Task: estimate the GFN1-xTB (tight binding) result for cubic tungsten (W) (Im-3m) (+0.75% biaxial strain in the (110) plane).
Answer: strain energy 3.385 meV/atom and avg. in-plane stress (+ = tension) 3.916 GPa

Q: What does PBEsol give for monoclinic Ni8GeSi7 (Pm) (+1.5% uniaxial strain along [100])?
A: The density of states within about 0.4 eV of the Fermi energy is 0.274 states/eV per atom and the uniaxial normal stress (compression negative) is 2.503 GPa.

Q: What does PBE give for trigonal magnesium orthogermanate (Mg2GeO4) (P-3m1)?
A: The conduction-band effective mass is 0.37 m_0.

Task: estimate the r²SCAN result for a 2D sheet of Bi3SbTe6 (+1.6% biaxial strain in its plane).
Answer: strain energy 3.795 meV/atom and avg. in-plane σ_2D (tension > 0) 1.132 N/m

Task: estimate the PBEsol result for trigonal Cs3BiSbBr9 (P3m1) (+2.4% uniaxial strain along [1-100]).
Answer: calculated bandgap 2.26 eV

Measurements on unstrained CoSe (NiAs type, P63/mmc) find a = 3.59, c = 5.27 Å. Measurements on unstrained CoSe (hexagonal, P63/mmc) find a density of 7.65 g/cm³ (298 K).
Q: What does PBEsol give for hexagonal cobalt(II) selenide (CoSe) (P63/mmc) (-3.6% uniaxial strain along [0001])?
A: The a-axis length is 3.589 Å, the c-axis length is 4.919 Å, the crystallographic density D_x is 8.344 g/cm^3, the mean nearest-neighbour distance is 2.410 Å, the minimum distance from Co to its nearest neighbors is 2.410 Å and the longest Co–X distance (X = first-shell neighbor) is 2.460 Å.

Q: What does r²SCAN give for tetragonal lutetium niobate (LuNbO4) (P-4m2) (on the lattice of ScNbO4) (remark: doubtful)?
A: The hole effective mass (harmonic mean over directions) is 1.460 m_0.

Task: estimate the r²SCAN result for trigonal Cd6S5Se (P3m1).
Answer: V/N 26.0 Å^3/atom

Task: estimate the PBEsol result for rhombohedral WMoN (R3m) (at 6 GPa).
Answer: relative volume variation -1.630 %

Task: estimate the MACE-MPA-0 (machine-learned potential) result for monoclinic ZrNb5C6 (C2/m) (remark: without LO-TO splitting).
Answer: highest Γ-point phonon frequency 638 cm-1

Q: What does PET-OMAD-S (machine-learned potential) give for orthorhombic Ba2SrTi3O9 (Amm2) (+0.8% biaxial strain in the (001) plane)?
A: The V/N is 12.6 Å^3/atom.

Task: estimate the GFN1-xTB (tight binding) result for rhombohedral Ti2NbVN4 (R3m) (-1.5% biaxial strain in the (10-10) plane).
Answer: strain energy 3.444 meV/atom and avg. in-plane stress (+ = tension) -5.532 GPa

Q: What does PBE give for trigonal Co3Pd5Ni2 (P3m1) (+1.5% uniaxial strain along [11-20])?
A: The a-axis length is 2.684 Å, the c-axis length is 21.29 Å, the crystallographic density D_x is 10.22 g/cm^3, the mean nearest-neighbour distance is 2.554 Å, the minimum distance from Pd to its nearest neighbors is 2.600 Å and the longest Pd–X distance (X = first-shell neighbor) is 2.858 Å.

Q: What does PET-OMat-S (machine-learned potential) give for rhombohedral GaAl4P5 (R3m)?
A: The bulk modulus is 81 GPa.

Q: What does PBE give for orthorhombic HfTi2SnO8 (Imm2)?
A: The calculated E_g (direct) is 1.788 eV.

Q: What does PBEsol give for trigonal Al2B2N3P (P3m1)?
A: The V/N is 9.8 Å^3/atom.

Q: What does PBE give for TiZr2N3 (P-3m1)?
A: The V/N is 11.3 Å^3/atom.

Q: What does PBEsol give for hexagonal V3Mn3Sn2 (P-6m2) (+0.8% biaxial strain in the (0001) plane)?
A: The a-axis length is 5.540 Å, the c-axis length is 4.265 Å, the crystallographic density D_x is 8.132 g/cm^3, the mean nearest-neighbour distance is 2.533 Å, the minimum distance from V to its nearest neighbors is 2.446 Å and the longest V–X distance (X = first-shell neighbor) is 3.094 Å.

Task: estimate the LDA result for tetragonal LuBiAl2O6 (P4/mmm).
Answer: V/N 9.9 Å^3/atom

Q: What does HSE06 give for tetragonal KCuVN2 (P-4m2) (-1.5% biaxial strain in the (001) plane) (remark: doubtful)?
A: The largest local spin magnetic moment μ_spin is 1.094 Bohr magnetons.

Q: What does PBE+U give for SnMnBO4 (Pnma)?
A: The a-axis length is 7.517 Å, the lattice constant b is 5.880 Å and the c-axis length is 8.350 Å.

Task: estimate the PBE result for trigonal CdZnO2 (P3m1) (+2.25% biaxial strain in the (0001) plane, other dimensions held).
Answer: strain energy 9.109 meV/atom and avg. in-plane stress (+ = tension) 4.473 GPa

Q: What does PBEsol give for orthorhombic CaSe3 (Pmm2)?
A: The average Fermi velocity is 13.25 10⁵ m/s.

Task: estimate the PBE+D3(BJ) result for trigonal HfWS3Se (P3m1).
Answer: formation energy per atom -1.07 eV per atom

Q: What does PET-OMat-S (machine-learned potential) give for monoclinic CdZn3S4 (Pm)?
A: The V/N is 21.6 Å^3/atom.

Task: estimate the PBEsol result for orthorhombic Ni3Cu3Sb2 (Pmm2).
Answer: formation energy per atom -0.07 eV per atom

Task: estimate the PBEsol result for orthorhombic CoZrN2Cl (F222) (+1.2% biaxial strain in the (001) plane).
Answer: total magnetic moment per atom 0.00 μ_B/atom

Task: estimate the PBEsol0 result for Mg2TiHfO6 (R3) (on the lattice of Mg2TiGeO6).
Answer: calculated E_g (direct) 6.478 eV

As measured, PdCoO2 (delafossite, R-3m) at ambient pressure has a band gap of 0 eV (metallic, no gap).
Q: What does PBE give for delafossite PdCoO2 (R-3m) (at 6 GPa)?
A: The calculated bandgap is 0.00 eV.

Q: What does PET-OMat-S (machine-learned potential) give for tetragonal Hf4N3 (I4/mmm) (-1.5% uniaxial strain along [001])?
A: The strain energy is 3.425 meV/atom and the uniaxial normal stress (compression negative) is -5.539 GPa.

Q: What does LDA give for a sheet of MoS2?
A: The calculated bandgap is 1.66 eV.

Experimentally, Ni3Fe (Pm-3m) has a C11 of 246 GPa (298 K) and a C12 of 148 GPa (298 K).
Q: What does PBEsol give for awaruite (Ni3Fe)?
A: The density of states within about 0.2 eV of the Fermi energy is 0.757 states/eV per atom, the spin polarization around the Fermi energy is -58.88 %, the G_Hill is 107.2 GPa, the polycrystalline Young's modulus (Hill) is 277.2 GPa, the elastic modulus C11 is 313.9 GPa and the elastic modulus C12 is 177.9 GPa.